Computed values

formula	symmetry	system	theory	result	experimental value
tetragonal Ti4Zn	I4/mmm	+2.4% (100) biaxial strain, out-of-plane dimension fixed	vdW-DF3-opt2	theoretical bandgap energy 0.00 eV	-
monoclinic In2Ti2O7	C2/m	-3% (001) biaxial strain, out-of-plane dimension fixed	CAM-B3LYP+SOC	lowest Γ-point phonon frequency excluding acoustic modes (imaginary reported as negative) 86.09 cm-1	-
monoclinic MoP2	C2/m	-	DFT (r2SCAN)	resistivity ρ at 300 K 49.6 μΩ-cm	MoP2 (orthorhombic Cmc21): resistivity 25.78 μΩ cm (single crystal, 300 K, four-probe resistivity)
hexagonal RbBrF2	P63/mmc	(0001)-plane biaxial strain: +2%	HISS	cell volume per atom 28.0 Å3/atom	-